Computed values

crystal & space group & system & theory & remark & result & experiment \\
\hline
cubic double perovskite Ba$_2$YbTaO$_6$ & - & structure from r2SCAN with the rVV10 vdW correction & hybrid DFT (HSE06) & on the structure from r²SCAN+rVV10, of the electrons alone, at long wavelengths & index of refraction 2.03; birefringence 0.000 & - \\
C14 TiCr$_2$ & #194 & - & r2SCAN+rVV10 & - & cohesion energy 4.04 eV/atom & - \\
Heusler Ru2TiSn & Fm-3m & - & r2SCAN+D3 & - & calculated band gap 0.14 eV & - \\
chalcopyrite cadmium germanium arsenide & #122 & structure from r2SCAN with the rVV10 vdW correction & hybrid DFT (HSE06) & - & calculated band gap 0.52 eV & band gap 0.54 eV (chalcopyrite) \\
MoSi2-type Hf$_2$Cu & - & - & DFT (PBE) & - & enthalpy of formation -0.16 eV/atom & - \\
monoclinic copper(II) fluoride & #14 & - & DFT (r2SCAN) & - & mean atomic volume 11.5 Å^3/atom & volume 11.45 Å³/atom (diffraction) \\
B2 TiOs & #221 & - & OFR2 & - & mean atomic volume 14.4 Å^3/atom & volume 14.61 Å³/atom (diffraction) \\
spinel zinc gallate & #227 & - & revTPSS & - & enthalpy of formation -1.80 eV/atom & - \\
Tl$_2$TeBr$_6$ & #128 & - & r2SCAN+rVV10 & - & mean atomic volume 32.4 Å^3/atom & volume 33.10 Å³/atom (diffraction) \\
KAsSe2 & Cc & - & BEEF-vdW & - & enthalpy of formation -0.65 eV/atom & - \\
NaBa4Sb3O12 & Im-3m & - & HSE06+D3 & - & calculated band gap 3.94 eV & - \\
TaCl5 & C2/m & - & PBE+D3 & - & enthalpy of formation -1.47 eV/atom & formation enthalpy -859 kJ/mol (monoclinic, 298 K) \\
rock salt lanthanum nitride & - & - & r2SCANh & - & calculated band gap 0.75 eV & - \\
ZnCo2O4 & Fd-3m & - & rev-vdW-DF2 & - & mean atomic volume 9.5 Å^3/atom & - \\
wurtzite BeO & P63mc & - & optB88-vdW & - & calculated direct gap E$_g$^dir 7.73 eV & band gap 10.6 eV \\
ferberite (iron tungstate) & - & at the r2SCAN+U geometry & r2SCAN with its own U and V & - & spin magnetic moment of Fe 3.50 μ_B & ordered moment 4.75 μB (for Fe, at 30 K, by neutron diffraction, on a powder) \\